First-principles data

Compound	Space group	Case	experimental value	Theory	Remark	Result
MoS2	-	sheet, +1% biaxial strain in its plane	-	LAK	-	electron affinity χ 4.36 eV
beta-MoTe2	-	(001) plane strained biaxially by +2%	-	PBE+D3(BJ)	-	d_max from Te to its first coordination shell 2.831 Å; strain perpendicular to the (001) plane -1.849 %
Hf2CuZnSi4	P-4m2	-	-	GGA-PBEsol	-	mean density of states in a window of roughly ±0.2 eV centred on E_F 0.146 states/eV per atom
ScGa2BN4	Pm, no. 6	in the unit cell of Ga2AlBN4	-	GGA-PBEsol	-	conduction-band effective mass 0.34 mₑ
Al2AgNi	R3m, no. 160	(0001) plane strained biaxially by +1.5%	-	GGA-PBE	doubtful	strain energy per atom 3.651 meV/atom
HfTiGe2	Amm2	+1% biaxial strain in the (001) plane	-	GGA-PBE	-	mean density of states in a window of roughly ±0.2 eV centred on E_F 0.504 states/eV per atom; strain energy per atom 2.809 meV/atom; average in-plane normal stress (+ tensile, − compressive) 2.341 GPa
HgCdCl2Br2	P21/m, no. 11	+1.6% [010] uniaxial strain	-	PBE+D3(BJ)	-	d_max from Cd to its first coordination shell 2.807 Å; mean lateral strain ε_lat -0.506 %
SnZnPd2La2	Pc, no. 7	+2.4% biaxial (100) strain at constant perpendicular cell length	-	GGA-PBEsol	-	calculated bandgap energy 0.00 eV
LiCl	Pm-3m	-	LiCl (Fm-3m): volume = 17.00 Å³/atom (diffraction)	r2SCAN+D3(BJ)	-	volume 16.8 Å^3/atom
AlGaIn2S5O	Cm, no. 8	-2.4% [010] uniaxial strain	-	r²SCAN	doubtful	hole conductivity effective mass (directional harmonic mean) 0.655 mₑ
TaTiC2	P4/mmm, no. 123	-	-	LDA	-	mean density of states in a window of roughly ±0.2 eV centred on E_F 0.305 states/eV per atom; ⟨v_F⟩ 6.799 10⁵ m/s
Sn3C2Ge	I-4m2, no. 119	+1.5% [110] uniaxial strain	-	PET-OMAD-S (machine-learned potential)	-	volume 19.6 Å^3/atom
Ga2InAs3	P3m1, no. 156	(10-10) plane strained biaxially by +1.6%	-	GGA-PBEsol	without LO-TO splitting	ω_max(Γ) 246 cm^-1
TiWSSe3	P3m1, no. 156	-	-	PBE+D3(BJ)	-	volume 19.7 Å^3/atom
Ti4CuLiS8	F-43m, no. 216	+1% [111] uniaxial strain	-	GGA-PBE	-	volume 18.4 Å^3/atom
AlY2ScO6	P-6m2, no. 187	-	-	MACE-MPA-0 (machine-learned potential)	-	volume 13.0 Å^3/atom
Sn5Si	P-3m1	-	-	r²SCAN	-	volume 32.6 Å^3/atom
Th2N2BrCl	P21/m, no. 11	-	-	r²SCAN	-	conduction-band effective mass 0.71 mₑ
Mo5B6	Cmmm, no. 65	(001) plane strained biaxially by -1.5%	-	GGA-PBEsol	-	volume 9.6 Å^3/atom
Ni4ZrAs2	P42/mnm, no. 136	-	-	GGA-PBE	-	net magnetization 0.00 Bohr magnetons per atom
CdZnMg4O6	Pm, no. 6	(001) plane strained biaxially by +1%	-	r²SCAN	-	strain energy per atom 2.101 meV/atom; average in-plane normal stress (+ tensile, − compressive) 3.369 GPa
Ag3Cu9Sn4	Pm	+3% uniaxial strain along [001]	-	SevenNet-l3i5 (machine-learned potential)	-	volume 15.8 Å^3/atom
NdOCl	Cmme	+2% uniaxial strain along [100]	unstrained NdOCl (P4/nmm): volume = 18.25 Å³/atom (diffraction)	GGA-PBE	-	volume 18.7 Å^3/atom
Hf2SrBaO6	Fm-3m, no. 225	(001) plane strained biaxially by +1.5%	-	PET-OMAD-S (machine-learned potential)	-	volume 14.4 Å^3/atom
V2FeCuO7	C2, no. 5	-	-	GGA-PBEsol	-	formation energy -1.86 eV atom⁻¹
AlScN2	P3m1, no. 156	-	-	HSEsol	-	calculated minimum direct band gap 4.454 eV
AlGaMg3O6	R3m, no. 160	+1.5% [0001] uniaxial strain	-	MACE-MPA-0 (machine-learned potential)	-	strain energy per atom 1.668 meV/atom; stress along the uniaxial loading direction (positive for tension) 3.165 GPa
Sr2NF	R-3m, no. 166	-	-	PET-MAD-S 1.6 (machine-learned potential)	-	lowest Γ-point phonon frequency excluding acoustic modes (imaginary reported as negative) 109.0 cm^-1
InSc7N8	R-3m, no. 166	-	-	GGA-PBE	-	unit-cell parameter a 3.217 Å; c 62.76 Å; density ρ 4.796 g/cm3; nearest-neighbor distance averaged over all atoms 2.265 Å; shortest In–neighbor distance in the first coordination shell 2.323 Å; d_max from In to its first coordination shell 2.323 Å
Mg3PAs	Cmme	+2.4% uniaxial strain along [001], other dimensions held	-	GGA-PBEsol	-	nearest-neighbor distance averaged over all atoms 2.626 Å; shortest Mg–neighbor distance in the first coordination shell 2.603 Å; d_max from Mg to its first coordination shell 2.701 Å
TaWN2	Pmm2	Pmm2 order with 17% unlike pairs	-	r²SCAN	doubtful: it includes the strain energy of another functional's geometry	configurational energy relative to the ordered Pmm2 structure containing 33% unlike pairs 2.120 meV/atom
Mn4BaO8	I4/m, no. 87	-	-	PBE+U	-	highest spin moment of any atom 3.680 μB